Computed values

CrSe₈V₃ [R3̄m] by r2SCAN+rVV10 -> lattice parameter a 6.849 Å, c 18.74 Å, mass per unit volume 5.474 g/cm^3, average nearest-neighbor distance 2.490 Å, average spacing between neighboring layers 6.247 Å
Cu₂Se₃Si [Cmc2₁] by hybrid DFT (HSE06) -> lattice parameter a 11.64 Å, unit cell dimension b 6.777 Å, c 6.408 Å, mass per unit volume 5.150 g/cm^3, average nearest-neighbor distance 2.316 Å, shortest interatomic distance 2.243 Å; vs observed: Cu2Se3Si (β, monoclinic, Cc): density = 5.237 g/cm³ (X-ray density)
Ge₃Se₅Sn₃Te [Cm], Sb_Ge center (next to 5 Se and 1 Te), 16.7% Sb doping by DFT (PBEsol) -> lattice parameter a 18.31 Å, unit cell dimension b 4.086 Å, c 8.413 Å, avg. dopant–NN distance (6 neighbors) 2.924 Å, relative change in mean atomic volume 1.371 %
Al₂LaPd₂ [P4/nmm] by DFT (r2SCAN) -> lattice parameter a 4.433 Å, c 10.05 Å; vs observed: a = 4.439, c = 9.915 Å (tetragonal CaBe2Ge2 type, powder X-ray diffraction)
wurtzite-derived Mg₂N₃P, Sb_Mg center, 6.25% Sb doping by hybrid DFT (HSE06) -> lattice parameter a 9.747 Å, unit cell dimension b 5.692 Å, c 4.775 Å, avg. dopant–NN distance (4 neighbors) 2.401 Å, relative change in mean atomic volume 2.721 %
Se₂TeY₄ [R3̄m] by DFT (r2SCAN) -> lattice parameter a 4.061 Å, c 40.34 Å
Br₆CaSn₂ [C2/m], Ga_Sn center, substituted fraction x = 1/6 by rVV10 -> lattice parameter a 14.52 Å, unit cell dimension b 4.282 Å, c 9.705 Å, avg. dopant–NN distance (6 neighbors) 2.862 Å, relative change in mean atomic volume -1.932 %
BiInO₃ [Pnma], Si_Bi center, substituted fraction x = 1/8 by DFT (r2SCAN) -> lattice parameter a 6.057 Å, unit cell dimension b 8.153 Å, c 5.595 Å, avg. dopant–NN distance (3 neighbors) 1.644 Å, relative change in mean atomic volume 0.529 %
Pd₃Te₄ [I4₁/amd], Cu_Pd center (4-fold site), substituted fraction x = 1/12 by DFT (r2SCAN) -> lattice parameter a 7.936 Å, c 11.26 Å, avg. dopant–NN distance (4 neighbors) 2.578 Å, relative change in mean atomic volume -0.361 %
Co₁₂Mo₂TaW [P6̄m2], substitutional vanadium on the molybdenum site, substituted fraction x = 1/6 by DFT (r2SCAN) (remark: doubtful) -> lattice parameter a 5.069 Å, c 8.166 Å, avg. dopant–NN distance (12 neighbors) 2.521 Å, relative change in mean atomic volume -0.371 %
Cu3Au-type InNi₃, Ru_In center, substituted fraction x = 1/8 by DFT (PBEsol) -> lattice parameter a 3.663 Å, avg. dopant–NN distance (12 neighbors) 2.507 Å, relative change in mean atomic volume -1.630 %
BaCs₂S₄Th [P2/m] by DFT (r2SCAN) -> lattice parameter a 7.786 Å, unit cell dimension b 4.388 Å, c 8.463 Å, cell angle beta (conventional cell) 107.5 °